DFT results

According to GGA-PBEsol, rhombohedral Ru3Ir2Cu2 in R-3m has a volume of 13 Å³/atom.

At the r2SCAN+D3(BJ) level, triclinic C8H6I4 in P-1 (external pressure of 4.5 GPa) shows a lowest optical phonon at the zone centre (negative if imaginary) of 37.33 cm⁻¹.

At the rev-vdW-DF2 level, monoclinic Pb2HgS2I2 in C2/m (remark: doubtful) shows a hole mass (harmonic mean over directions) of 1.198 m_e.

At the SevenNet-0 (machine-learned potential) level, tetragonal Y3ZnN in P4/mmm shows a volume of 22 Å³/atom.

According to GGA-PBEsol, Ga2TeS in P4/mmm has a formation energy of -0.2 eV/atom.

According to TASK, orthorhombic HfZrO4 in Cmmm ([100], [001] shear strain component = +2.25%) has a calculated smallest direct gap of 5.001 eV.

According to r²SCAN, monoclinic Cs2TiF2Br4 in C2/m has a calculated band gap of 1.9 eV.

According to HSE06, Ga3NSb2 in P3m1 has a density of states within about 0.4 eV of the Fermi level of 0.139 states/eV per atom.

At the r²SCAN level, rhombohedral Mg3Al2Se6 in R3 shows a formation energy of -1.2 eV/atom.

According to GAM, tetragonal Nb2Co2In in P4/mbm (+3% axial strain in the [100] direction) has a volume of 16 Å³/atom.

According to GGA-PBEsol, Mn2CoPd6 in Fmmm has a volume of 14 Å³/atom.

At the HSE06 level, trigonal NpH3 in P-3m1 (remark: doubtful: the result may have an error that comes from the set-up or the analysis) shows a largest spin moment on one atom of 2.801 μB.

At the PET-MAD-S 1.6 (machine-learned potential) level, SnSi5C6 in P-4m2 shows a volume of 11 Å³/atom.

At the GGA-PBEsol level, trigonal KPtO6I in P312 (remark: without LO-TO splitting) shows a highest zone-center phonon frequency of 648 cm-1.

According to GGA-PBEsol, Ca3Cd4In2 in C2/m has a density of states within about 0.2 eV of the Fermi level of 0.417 states/eV per atom.

At the PBEsol+D3(BJ) level, KAlSe2 in I4/mcm (-2.4% biaxial strain in the (001) plane) shows a mean electron effective mass of 0.35 m_e.

According to SevenNet-l3i5 (machine-learned potential), monoclinic NiCu6 in C2/m (-0.75% axial strain in the [010] direction) has an energy relative to the unstrained cell of 0.258 meV/atom and a uniaxial stress, positive in tension of -0.948 GPa.

At the HSE06 level, ZnO2 in Pa-3 (+3% uniaxial strain along [111], other dimensions held) shows a calculated smallest direct gap of 4.435 eV, an energy relative to the unstrained cell of 6.348 meV/atom and a uniaxial stress, positive in tension of 7.492 GPa.

According to PET-OMat-S (machine-learned potential), CsMg2I5 in C2 has a formation energy of -1.3 eV/atom.

At the rev-vdW-DF2 level, hexagonal NbAu2 in P6/mmm shows a volume of 17 Å³/atom. In the lab, NbAu2 (P6/mmm) shows a volume of 16.89 Å³/atom (diffraction).

According to r²SCAN, Fe5Al3 in Cmmm (+0.75% uniaxial strain along [001]) (remark: doubtful: it relaxed to a cell whose proportions differ from the given one's by over 8%) has a net magnetic moment of 1.5 μB/atom.

According to MACE-MPA-0 (machine-learned potential), hexagonal SrIr2In9 in P6/mmm has a lowest optical phonon at the zone centre (negative if imaginary) of 22.86 cm⁻¹.

At the GGA-PBEsol level, Al5As4Sb in I-4 shows a bulk modulus of 68 GPa.

According to OFR2, Ga2In3N5 in I4/mmm has a density of states within about 0.2 eV of the Fermi level of 0.086 states/eV per atom.

At the GGA-PBEsol level, ScCuSO in R3m shows a formation energy of -1.8 eV/atom.

According to GGA-PBEsol, tetragonal Mg4RuCu3 in P4/mmm has a lowest optical phonon at the zone centre (negative if imaginary) of 47.36 cm⁻¹.

At the r2SCAN-L level, trigonal MnSe2 in P-3m1 (remark: doubtful: it includes the strain energy of another functional's geometry) shows a formation energy of -0.6 eV/atom. Experimentally, MnSe2 (Pa-3) has a formation enthalpy of -40 kcal/mol.

According to r²SCAN, YZnIn in C2/m has a density of states within about 0.2 eV of the Fermi level of 0.637 states/eV per atom.

According to LDA, CO2 in P42/mnm (at 2 GPa) has a lowest optical phonon at the zone centre (negative if imaginary) of 146.7 cm⁻¹.

At the PBEsol+DMFT level, tetragonal WFeCo6 in P4/mmm (remark: not the ground state) shows a largest lasting moment of a d shell in the paramagnet of 2.172 μB and a largest instantaneous moment of a d shell of 2.544 μB.

According to GW (G₀W₀@r2SCAN), triclinic ReTe2Cl12 in P-1 (+2.4% uniaxial deformation along [001], cell otherwise fixed) has a calculated band gap of 2.6 eV.

According to mBJ, cubic NaMoIn2F6 in Fm-3m has a largest spin moment on one atom of 2.611 μB.